Simulation summary

We ran SOGGA11 on tetragonal Mg2Sc2Co (space group I4/mmm) and found that its density of electronic states g(E) within roughly 0.4 eV on either side of the Fermi level is 0.660 states/eV per atom, its electron spin polarization in an energy window around E_F is 0.55 % and its max. atomic spin moment m_s is 0.735 Bohr magnetons. When tetragonal zinc orthosilicate (space group I-42m) (+1% uniaxial strain along [001]) is calculated with r²SCAN, the a-axis lattice constant is 4.715 Å, the lattice parameter c is 7.778 Å, the density is 4.279 g cm⁻³, the mean NN distance is 1.731 Å, the shortest Zn nearest-neighbour distance is 1.974 Å and the maximum first-shell bond length around zinc is 1.974 Å. As measured, unstrained Zn2SiO4 (willemite, R-3) has a density of 4 g/cm³. When monoclinic Cd3Zn2SeS3Te (space group Cm) is calculated with GGA-PBEsol, the Hill-averaged shear modulus G_H is 20.56 GPa, the VRH Young's modulus is 55.14 GPa, the highest Γ-point phonon frequency of the simulation cell is 311.9 cm⁻¹, the alloy formation enthalpy from the Imm2 parent compounds Cd3Zn2Se4Te and Cd3Zn2S4Te is 0.794 meV/atom, the Poisson's ratio (Voigt–Reuss–Hill average) is 0.341 and the longitudinal sound velocity v_l (polycrystalline) is 4.042 km s⁻¹. When orthorhombic Ir5RhCo4 (space group Amm2) is calculated with PET-OMat-S (machine-learned potential), the formation energy per atom is 0.03 eV atom⁻¹. We ran SevenNet-l3i5 (machine-learned potential) on NiCu (space group I41/amd) and found that its formation energy per atom is 0.02 eV atom⁻¹. When orthorhombic TiV2Ga3 (space group Cmmm) (-2.4% uniaxial strain along [010]) is calculated with PET-OMAD-S (machine-learned potential), the mean atomic volume is 14.0 Å³ per atom. When tetragonal molybdenum(IV) oxide is calculated with r²SCAN, the softest optical mode frequency at q = 0 (negative if unstable) is 160.0 cm⁻¹. We ran DFT-LDA on trigonal TiSeTe (space group P3m1) and found that its theoretical band gap E_g is 0.00 eV. When CaTiO3 (space group R-3) is calculated with r²SCAN, the density is 3.731 g cm⁻³, the mean NN distance is 1.960 Å, the a-axis lattice constant is 5.285 Å, the lattice parameter c is 15.01 Å and the average nearest-neighbor distance at the 6-coordinate Ti site is 1.990 Å. In the lab, CaTiO3 (orthorhombic perovskite, Pnma) shows a density of 4.03 g/cm³ (from X-ray cell). When NaBiF4 (space group I41/amd) (on the lattice of AgBiF4) is calculated with r²SCAN, the softest optical mode frequency at q = 0 (negative if unstable) is -51.47 cm⁻¹, the orientationally averaged electronic relative permittivity ε_r,∞ is 2.634, the directionally averaged long-wavelength refractive index is 1.623 and the optical birefringence (extraordinary minus ordinary) is 0.070. When cubic LiRhIn2 (space group Fm-3m) is calculated with vdW-DF, the softest optical mode frequency at q = 0 (negative if unstable) is 111.2 cm⁻¹. When monoclinic Rb2BaCd2O4 (space group C2/m) is calculated with r²SCAN, the theoretical band gap E_g is 1.75 eV. We ran GGA-PBEsol on rhombohedral InGa4P4Sb (space group R3m) (+6.75% shear strain between [11-20] and [1-100]) and found that its elastic strain energy is 13.44 meV/atom and its shear stress component is 2.882 GPa. When tetragonal NaAgZnSnS4 (space group I-4) is calculated with mBEEF (remark: doubtful), the directionally averaged hole effective mass (harmonic mean) is 0.750 m₀. We ran PET-OMat-S (machine-learned potential) on monoclinic V3Zn6AlGa2 (space group C2/m) and found that its bulk elastic modulus is 113 GPa. When hexagonal CoCu (space group P63/mmc) is calculated with DFT-LDA, the density of electronic states g(E) within roughly 0.4 eV on either side of the Fermi level is 1.130 states/eV per atom, the electron spin polarization in an energy window around E_F is -60.18 % and the max. atomic spin moment m_s is 1.406 Bohr magnetons. When BaHgGa2Al (space group I-4m2) is calculated with r²SCAN, the formation energy per atom is -0.42 eV atom⁻¹. When orthorhombic La3Bi2S (space group Immm) is calculated with r²SCAN, the density of electronic states g(E) within roughly 0.2 eV on either side of the Fermi level is 0.379 states/eV per atom. We ran HSE on In4GaPAs4 (space group Imm2) and found that its effective mass of electrons is 0.04 m₀. When Cr3Si-type Mo3Pt is calculated with GGA-PBEsol, the a-axis lattice constant is 4.956 Å, the density is 13.17 g cm⁻³, the mean NN distance is 2.551 Å and the mean bond length at the Mo site for 14-fold coordination is 2.880 Å. Measurements on it find a = 4.989 Å (A15). We ran r²SCAN on rhombohedral lanthanum aluminium oxide (space group R-3c) (-3% biaxial strain in the (0001) plane) and found that its elastic strain energy is 29.93 meV/atom and its mean in-plane stress (negative in compression) is -15.41 GPa. When PbCd3S4 (space group Cm) is calculated with r²SCANh, the theoretical band gap E_g is 2.24 eV. When tetragonal FeZr2 (space group I4/mcm) is calculated with HSE, the theoretical band gap E_g is 0.00 eV. Measurements on it find a band gap of 0 eV (a metal, no gap). We ran GGA-PBEsol on tetragonal MgMnCo2 (space group P4/mmm) and found that its bulk elastic modulus is 149 GPa. When cubic CaZnSn (space group F-43m) is calculated with HSE12, the bulk elastic modulus is 48 GPa. We ran HSE on tetragonal ruthenium monoaluminide (space group P4mm) and found that its density of electronic states g(E) within roughly 0.2 eV on either side of the Fermi level is 0.460 states/eV per atom. We ran r²SCAN on tetragonal Ta2Co (space group I4/mcm) (+2% biaxial strain in the (110) plane) and found that its elastic strain energy is 10.97 meV/atom and its mean in-plane stress (negative in compression) is 5.322 GPa. We ran vdW-DF-cx on rhombohedral PtCoO2 (space group R-3m) (+2.4% biaxial strain in the (0001) plane) (remark: doubtful: the average over energy may be far from the value at the Fermi level itself, and can even change the other way) and found that its density of electronic states g(E) within roughly 0.2 eV on either side of the Fermi level is 0.162 states/eV per atom. When monoclinic SrIn2I4 (space group C2/m) (at 4 GPa) is calculated with r²SCAN, the softest optical mode frequency at q = 0 (negative if unstable) is 35.47 cm⁻¹, the orientationally averaged electronic relative permittivity ε_r,∞ is 6.586 and the directionally averaged long-wavelength refractive index is 2.566. We ran r²SCAN on orthorhombic BeCdO2 (space group Pmn21) and found that its a-axis lattice constant is 3.000 Å, its lattice parameter c is 4.034 Å, its density is 6.231 g cm⁻³, its mean NN distance is 1.763 Å and its shortest distance between cadmium and a neighbouring atom is 2.169 Å. When tetragonal Sr4LaZn (space group P4/mmm) is calculated with WC, the theoretical band gap E_g is 0.00 eV. When tetragonal CsRbMg2As2 (space group P4mm) (on the lattice of CsRbMg2P2) is calculated with DD-r²SCANH, the theoretical band gap E_g is 2.45 eV.